{"formula": "Sc3AsS", "sg": "P21/m", "xc": "r2SCAN", "calculated band-gap energy [eV]": 0.00}
{"formula": "Sc6SiS5", "sg": "C2/m", "xc": "HSE06", "calculated band-gap energy [eV]": 0.00}
{"formula": "Ti4CuAg11", "sg": "Pm-3m", "xc": "PBEsol", "calculated band-gap energy [eV]": 0.00}
{"formula": "Ni4Zn3Ge", "sg": "I4/mmm", "case": "(100) facet, 9.6-Å-thick slab", "xc": "HSE06", "calculated band-gap energy [eV]": 0.00}
{"formula": "Li3AlGa2O6", "sg": "C2/m", "xc": "DD-RSH-CAM", "calculated band-gap energy [eV]": 8.15}
{"formula": "La2YSbP", "sg": "Pmc21", "xc": "HSE06", "calculated band-gap energy [eV]": 0.00}
{"formula": "HfSn3O8", "sg": "P2", "xc": "TPSS", "calculated band-gap energy [eV]": 2.56}
{"formula": "Cu2SnS3", "case": "film, in (010) orientation,, ca. 11 Å thick, in the ordered crystal's own setting", "xc": "HSE06", "remark": "doubtful", "calculated band-gap energy [eV]": 0.87}
{"formula": "RbKAg2Cl6", "sg": "P-1", "xc": "LDA", "calculated band-gap energy [eV]": 0.00}
{"formula": "Mg5Sb", "sg": "Cmmm", "case": "(100) surface, 11.1 Å film", "xc": "r²SCAN+D3(BJ)", "calculated band-gap energy [eV]": 0.00}
{"formula": "ScTl5S4", "sg": "C2/m", "case": "two-dimensional structure, 2-layer stack", "xc": "HSE06", "remark": "doubtful: the cells may differ in a second way, such as a distortion that only some of them made, so their differences needn't come from the stated change", "calculated band-gap energy [eV]": 1.13}
{"formula": "Ac2Cu2O2SeS", "sg": "Imma", "xc": "PBEsol", "calculated band-gap energy [eV]": 1.45}
{"formula": "Zr8N3O2", "sg": "C2/m", "case": "(110) facet, 5.5-Å-thick slab", "xc": "WC", "calculated band-gap energy [eV]": 0.00}
{"formula": "GeBi2Se4", "sg": "R-3m", "xc": "rVV10", "calculated band-gap energy [eV]": 0.31}
{"formula": "ScHf2Si2", "sg": "P4/mbm", "case": "(100) facet, 3.5-Å-thick slab", "xc": "HSE06", "calculated band-gap energy [eV]": 0.00}
{"formula": "TaIr2Ga", "sg": "I4/mmm", "case": "(100) facet, 6.0-Å-thick slab", "xc": "r2SCAN", "calculated band-gap energy [eV]": 0.00}
{"formula": "InSnI3", "sg": "R-3", "case": "(0001) surface, 7.8 Å film", "xc": "EV93", "calculated band-gap energy [eV]": 2.20}
{"formula": "KSnF3", "sg": "R-3", "xc": "mBEEF", "calculated band-gap energy [eV]": 4.36}
{"formula": "IrGe", "sg": "Pnma", "case": "(110) facet, 7.5-Å-thick slab", "xc": "HSE06", "calculated band-gap energy [eV]": 0.00, "observed": "bulk IrGe (Pnma): band gap 0 eV (a metal, no gap)"}
{"formula": "Sr4TiRuO8", "sg": "Cmmm", "xc": "HSE06", "remark": "doubtful", "calculated band-gap energy [eV]": 1.41}
{"formula": "CdSn7O8", "sg": "Pmm2", "case": "two-dimensional structure, thickness 1 layer", "xc": "HSE06", "calculated band-gap energy [eV]": 2.31}
{"formula": "Hf4NO", "sg": "P21/c", "case": "(110) surface, 9.3 Å film", "xc": "LDA", "calculated band-gap energy [eV]": 0.00}
{"formula": "ZrAg5", "sg": "C2/m", "case": "(100) facet, 13.1-Å-thick slab", "xc": "HISS", "calculated band-gap energy [eV]": 0.00}
{"formula": "NaLiCuAs", "sg": "Ama2", "xc": "HSE06", "calculated band-gap energy [eV]": 0.97}